AgCuBr2 (P3m1), +0.5% biaxial strain in the (0001) plane by PBE -> lattice constant a 4.194 Å, lattice constant c 7.119 Å, density 5.071 g/cm³, mean distance to the nearest neighbour 2.537 Å, shortest distance from Cu to its first shell of neighbours 2.468 Å, longest distance from Cu to its first shell of neighbours 2.528 Å
Ge3N4 (P31c), -2% biaxial strain in the (0001) plane by r2SCAN (remark: doubtful) -> hole mass (harmonic mean over directions) 1.462 m_e
villiaumite (sodium fluoride) by PBE+D3(BJ) (remark: without LO-TO splitting) -> top optical phonon 253 cm-1; vs measured: highest zone-centre phonon 250.5 cm⁻¹
InBSb₂ (R3m, No. 160), at 3 GPa by r2SCAN -> change in volume -4.858 %
BiFeAl₂O₆ (R3, No. 146) by PBEsol (remark: not the ground state) -> hole mass (harmonic mean over directions) 1.720 m_e, largest spin moment on one atom 3.901 μB
Te (tellurium) (C2/m, No. 12) by PBEsol (remark: doubtful) -> density of states within about 0.2 eV of the Fermi level 0.315 states/eV per atom
KMnH₃ (Pm3̄m, No. 221) by PBEsol -> energy of formation 0.03 eV/atom
SiNb₂N₃ (P3̄m1, No. 164), -1.2% biaxial strain in the (0001) plane by PBE -> lattice constant a 2.826 Å, lattice constant c 16.73 Å, density 7.347 g/cm³, mean distance to the nearest neighbour 2.061 Å, shortest distance from N to its first shell of neighbours 1.912 Å, longest distance from N to its first shell of neighbours 2.201 Å